DFT results

| formula | symmetry | lab value | theory | V/N [Å3/atom] |
|---|---|---|---|---|
| CaPdCd2 | Pnma | - | DFT-r2SCAN | 22.3 |
| Zr₂ZnAs | P2₁/m, no. 11 | - | DFT-r2SCAN | 18.6 |
| EuYbHg₂Bi₄ | I4mm, no. 107 | - | r2SCAN+rVV10 | 27.9 |
| Y₂SnN | P6₃/mmc, no. 194 | - | DFT-r2SCAN | 20.8 |
| NpPS4 | I41/acd | volume = 23.61 Å³/atom (296 K, diffraction) | DFT-r2SCAN | 24.2 |
| Ba₂GaNbO₆ | R-3m, no. 166 | - | DFT-r2SCAN | 13.8 |
| Rb₂ZnPH | P2₁/m, no. 11 | - | r2SCAN+rVV10 | 26.4 |
| Ba6MgIn | I4/mmm | - | DFT-r2SCAN | 53.9 |
| RbNaNpO₄ | I4mm, no. 107 | - | DFT-r2SCAN | 18.2 |
| LaIr2SnP | P4/nmm | - | DFT-r2SCAN | 19.7 |
| Np(OH)₂Cl | P2₁/m, no. 11 | - | r2SCAN+U | 12.9 |
| AgAl₄ | I4/m, no. 87 | - | DFT-r2SCAN | 16.4 |
| C₁₁H₁₁NO₅Zn | P-1, no. 2 | - | r2SCAN+rVV10 | 9.9 |
| TiRhCuAl | F-43m, no. 216 | - | DFT-r2SCAN | 13.8 |
| LaPt₄Zn₆ | P-6m2, no. 187 | - | DFT-r2SCAN | 16.9 |
| ClO₂F (chloryl fluoride) | Cc, no. 9 | - | r2SCAN+rVV10 | 15.3 |
| CaPtAl₁₁ | C2/m, no. 12 | - | DFT-r2SCAN | 17.1 |
| Tl₂Nb₆VCl₁₈ | R-3, no. 148 | volume = 22.35 Å³/atom (diffraction) | r2SCAN+U | 22.9 |
| Ca₂In₂Bi₃ | C2/m, no. 12 | - | r2SCAN+rVV10 | 32.9 |
| Hf₇SiO₁₆ | P-1, no. 2 | - | DFT-r2SCAN | 11.2 |
| Ag₂ZnSbS₄ | I-4, no. 82 | - | DFT-r2SCAN | 23.7 |
| MgAl₂Te₂Se₂ | P1, no. 1 | - | r2SCAN+rVV10 | 28.7 |
| LaMg₄Rh | Pmma, no. 51 | - | DFT-r2SCAN | 23.4 |
| Hg₃(AsO₄)Br | P2₁3, no. 198 | volume = 16.83 Å³/atom (diffraction) | DFT-r2SCAN | 17.2 |